Formula  Symmetry  Case  Functional  Bulk modulus [GPa]  lab value
B1 SiC  -  -  GGA-PBE  234  SiC (zinc-blende (B3, 3C), F-43m): bulk modulus = 228 GPa (powder, 300 K, in situ synchrotron XRD)
rock-salt NbC  Fm-3m  -  GGA-PBEsol  320  bulk modulus = 300 GPa (room-temperature experiment of Brown et al. 1966)
Na2TeO  #157  -  MACE-MPA-0 (machine-learned potential)  23  -
SrCoCO2  #123  -  PET-OMat-S (machine-learned potential)  125  -
fcc Ag  -  -  r²SCAN  105  bulk modulus = 100.7 GPa (300 K)
YGa3  #221  -  GGA-PBEsol  76  -
GdMn2Sb2  P-3m1  -  MACE-MPA-0 (machine-learned potential)  48  -
Pd2Si  #225  -  GGA-PBEsol  182  -
GaSc2In2N5  R3m  -  PET-OMAD-S+D3(BJ) (machine-learned potential)  203  -
V2Nb3Ta2C7  #160  -  PET-OMat-S (machine-learned potential)  289  -
cubic Li2S  -  -  r²SCAN+D3(BJ)  44  bulk modulus = 41 GPa
CuPt-ordered InGaP2  R3m  -  GGA-PBEsol  73  -
SrCd3O4  #221  -  GGA-PBE  110  -
ordered W0.75Mo0.25Se2  #187  on the lattice of W3MoS8  rVV10  112  -
ordered Si0.5Ge0.5  #53  -  GGA-PBE  75  -
BHfN2Cl  #119  -  GGA-PBEsol  152  -
Ni  Fm-3m  -  GGA-PBE  196  bulk modulus = 177 GPa (298 K)
AlSb  F-43m  -  LDA  56  bulk modulus = 59.4 GPa (300 K)
w-InN  -  -  LDA  135  bulk modulus = 144 GPa (wurtzite, X-ray diffraction)
In3P2Sb  #44  -  PET-OMat-S (machine-learned potential)  49  -
Sc2GaAlO6  #146  -  GGA-PBEsol  189  -
In2GaP2As  #156  -  PET-MAD-S 1.6 (machine-learned potential)  64  -
Sc3Ru2  #176  -  PET-MAD-S 1.6 (machine-learned potential)  103  -
TiAl3N4  #215  -  PET-MAD-S 1.6 (machine-learned potential)  199  -